Calculated properties

Cs₄AgBr₃ (cesium silver bromide) (space group Cmmm) by vdW-DF2 → average volume per atom 50.5 Å^3/atom
Pd-Au compound PdAu₂ (space group R3̄m) by PET-MAD-S 1.6 (machine-learned potential) → average volume per atom 16.8 Å^3/atom
PbCdSn₂S₄ (lead cadmium tin sulfide) (space group Imma) by PBEsol → average volume per atom 23.2 Å^3/atom
Au-Ag-Al compound Au₈Ag₃Al₂ (space group Cmmm) by PBEsol → average volume per atom 17.9 Å^3/atom
Ru5Ni5IrCo (space group Imm2) by PET-OMat-S (machine-learned potential) → average volume per atom 12.4 Å^3/atom
BaMg₂Si₂ (barium magnesium silicide) (space group I4/mmm) by PBEsol → average volume per atom 23.2 Å^3/atom [observed: volume 23.98 Å³/atom (diffraction)]
W₂Se₃Te (space group P2/m) by r2SCAN+D3(BJ)-ATM → average volume per atom 22.1 Å^3/atom
HfZrTi₆N₈ (hafnium zirconium titanium nitride) (space group Fmmm) by r²SCAN → average volume per atom 10.2 Å^3/atom